We ran DFT (r2SCAN) on a two-dimensional crystal of ordered HfSTe0.25Se0.75 (remark: doubtful) and found that its EA is 4.9 eV.

When ordered In0.25Ga0.25Sc0.5N (space group P3m1, No. 156) is calculated with AM05, the theoretical largest energy gap near the Fermi level is 1.438 eV and the theoretical E_LUMO − E_HOMO is 1.438 eV.

When the (100) surface of TaAs (space group I41md) (3.5 Å film) is calculated with PET-OMAD-S (machine-learned potential), the γ_surf is 2.0 J/m2.

We ran PET-MAD-S 1.6 (machine-learned potential) on chalcopyrite cadmium germanium arsenide and found that its volume is 25 Å3/atom.

When a two-dimensional crystal of VSSe (space group P3m1, No. 156) (1 monolayer) is calculated with PBE+D3(BJ) (remark: doubtful), the theoretical band-gap energy is 0.0 eV.

We ran DFT-PBE on a two-dimensional crystal of orthorhombic germanium selenide (1 monolayer) and found that its ionization potential (IP) is 4.5 eV. Experimentally, GeSe (orthorhombic (GeS-type, Pnma)) has an ionisation energy of 5.47 eV (photoemission).

We ran DFT (LDA) on hexagonal nickel(II) telluride and found that its near-Fermi-level density of states (DOS, window half-width ≈ 0.2 eV) is 0.611 states/eV per atom.

When a (010)-oriented surface of ordered In0.25Ga0.25Al0.5Sb (space group Cm, No. 8) (8.8 Å thick film) is calculated with DFT (r2SCAN), the ionization potential (IP) is 4.9 eV.

We ran DFT-PBEsol on KIn2Ga2 (space group I4/mmm, No. 139) and found that its volume is 25 Å3/atom.

We ran DFT (r2SCAN) on a neutral vacant C site (site 1 of 5) in Al4HfZrC5 (space group R3m, No. 160) (33-atom supercell) and found that its mean outward relaxation of the nearest neighbours around the defect is 0.146 angstrom and its maximum atomic displacement in the host lattice is 0.178 angstrom.

When the (11-20) surface of TiCrSe2 (space group P-3m1) (3.6 Å film) is calculated with DFT-PBEsol, the nearest-neighbor distance averaged over all atoms is 2.484 angstrom, the distance between the top and bottom atomic planes of the slab is 2.442 angstrom and the smallest interatomic separation is 2.477 angstrom.

We ran PW91 on a (101)-oriented surface of bismuth oxyselenide (space group I4/mmm, No. 139) (7.4 Å thick film) and found that its theoretical minimum direct band gap is 1.817 eV.

We ran DFT-PBEsol on a Ga-on-Al substitution in RuPtAl2 (space group Fm-3m, No. 225) (doped with 25% gallium) and found that its near-Fermi-level density of states (DOS, window half-width ≈ 0.4 eV) is 0.373 states/eV per atom.

When a (10-10)-oriented surface of 2H-Si0.5Ge0.5 (H-terminated 13.6 Å slab) is calculated with DFT-PBEsol, the z_max − z_min of the non-H nuclei in the slab is 11.22 angstrom and the closest contact distance among atoms other than hydrogen is 2.391 angstrom.

When the (010) surface of Ca2AgZn (space group Amm2) (6.1 Å film) is calculated with DFT-PBEsol, the γ_surf is 0.7 J/m2.

When a B-on-Si substitution (site 3 of 5) in ordered Ge0.375Si0.625 (space group P3m1, No. 156) (on 1 of 20 sublattice sites) is calculated with r2SCAN+rVV10 (remark: doubtful: it includes the strain energy of another functional's geometry), the substitution energy is 0.9 eV.

We ran vdW-DF2 on a N-on-S substitution in CdI2-type hafnium disulfide (on 1 of 18 sublattice sites) (remark: doubtful: it includes the strain energy of another functional's geometry) and found that its substitution energy is 1.3 eV.

We ran DFT (r2SCAN) on a neutral O vacancy (5-fold site) in NaMgBO3 (space group C2/c) (36-atom cell) and found that its mean outward relaxation of the nearest neighbours around the defect is -0.182 angstrom and its maximum atomic displacement in the host lattice is 0.182 angstrom.

When a two-dimensional crystal of SnPt2S3Se3 (space group Cm, No. 8) (1 monolayer) is calculated with SCAN (remark: doubtful), the EA is 4.5 eV.

We ran PW91 on Fe substituting for Mo in a sheet of MoS2 (8.33% Fe) and found that its WF is 5.0 eV.

We ran SevenNet-0 (machine-learned potential) on an Al-on-Cu substitution in SnCuO2 (space group P4mm, No. 99) (on 1 of 8 sublattice sites) (remark: doubtful: it includes the strain energy of another functional's geometry) and found that its substitution energy is -4.0 eV.

We ran DFT (r2SCAN) on a neutral Mo vacancy in C15 ZrMo2 (space group Fd-3m) (24-atom cell) and found that its near-Fermi-level density of states (DOS, window half-width ≈ 0.4 eV) is 0.808 states/eV per atom.

When a (110) film of PdHg (about 11 Å thick, with In for the outermost Hg) is calculated with DFT (r2SCAN) (remark: doubtful), the near-Fermi-level density of states (DOS, window half-width ≈ 0.2 eV) is 0.342 states/eV per atom.

When BeSnAs2 (space group R3m) is calculated with DFT-PBE, the heat of formation is -0.1 eV/atom.